Simulation summary

TM run on PbB2GeO6 (R-3) finished: directionally averaged hole effective mass (harmonic mean) = 1.655 m₀
r²SCAN run on Fe2GaNi2 (R-3m, no. 166) finished: enthalpy of formation = -0.16 eV/atom
WC run on Al2N3Sc (I-4m2, no. 119), under uniaxial strain of +1% in the [001] direction finished: ΔE vs. the undeformed cell = 0.499 meV/atom, axial stress under uniaxial loading (tensile positive) = 1.379 GPa
LDA run on AlCl4SeTa (C2, no. 5) finished: computed bandgap = 0.23 eV
PBEsol run on Ca2GaIrRuSi (Pmm2, no. 25) finished: enthalpy of formation = -0.63 eV/atom
HSE06 run on CrTa3VW (Imm2, no. 44) finished: computed bandgap = 0.00 eV
PBEsol run on Au2CaGa2Sc (P-3m1, no. 164) finished: atomic volume = 19.6 Å³ per atom
MACE-MPA-0 (machine-learned potential) run on Heusler AlCo2Nb, under biaxial strain of +1.6% in the (001) plane finished: lowest Γ-point phonon frequency excluding acoustic modes (imaginary reported as negative) = 142.2 cm-1
LDA (VWN) run on LiTiRhSi (F-43m) finished: electron band mass = 0.72 m₀
PBEsol run on Ba3B2Ti3O12 (P-62m), -0.8% biaxial strain in the (0001) plane finished: atomic volume = 12.5 Å³ per atom; vs measured: unstrained Ba3B2Ti3O12 (P-62m): volume = 13.03 Å³/atom (diffraction)
GFN1-xTB (tight binding) run on As3Ga6P2Sb (P-4m2, no. 115), under biaxial strain of +2% in the (001) plane finished: atomic volume = 24.7 Å³ per atom
PBEsol run on Ru3Co2Al5 (P4/mmm) finished: enthalpy of formation = -0.61 eV/atom
HSE06 run on Cu5Ni (P4/mmm, no. 123) finished: enthalpy of formation = 0.05 eV/atom
r2SCAN+D3(BJ) run on CsH2Pt (Cmcm, no. 63) finished: atomic volume = 21.6 Å³ per atom
GFN1-xTB (tight binding) run on As8Ga9N (P31m, no. 157), biaxially strained by +2.4% in the (10-10) plane, cell otherwise fixed finished: ΔE vs. the undeformed cell = 10.78 meV/atom, average in-plane stress (σ_xx + σ_yy)/2 (tensile > 0) = 3.011 GPa
r²SCAN run on AgK2O4P (I-42m, no. 121) finished: directionally averaged hole effective mass (harmonic mean) = 1.730 m₀
HSE06 run on CaIrZn (Imma) finished: atomic volume = 18.1 Å³ per atom
PBEsol run on BrCl3LiNa3 (P4/mmm, no. 123) finished: computed bandgap = 4.87 eV
TM run on PtRh3 (Pm-3m, no. 221) finished: enthalpy of formation = -0.02 eV/atom
r2SCAN+D3(BJ) run on Ga4S3Te (P3m1, no. 156), under biaxial strain of -0.75% in the (0001) plane finished: atomic volume = 23.4 Å³ per atom
PBE0 run on BaHgP2Sr (Cmc21, no. 36) finished: computed lowest direct band-gap energy E_dir = 1.643 eV, VRH shear modulus G = 27.95 GPa, Young's modulus (Voigt–Reuss–Hill average) = 69.57 GPa, Poisson's ratio (Hill) = 0.245, longitudinal wave speed c_L in a polycrystal = 3.807 km s⁻¹, shear sound speed (polycrystalline) = 2.213 km s⁻¹
HSE06 run on AlAs2Ga2In2Sb3 (Cm, no. 8) finished: enthalpy of formation = -0.30 eV/atom
r²SCAN run on Mg3S2Se2Te2Zn3 (C2, no. 5) (remark: doubtful) finished: directionally averaged hole effective mass (harmonic mean) = 0.435 m₀
DSH run on MgTiO3 (R32) finished: computed lowest direct band-gap energy E_dir = 4.523 eV; vs measured: MgTiO3 (R-3): band gap = 3.7 eV (298 K)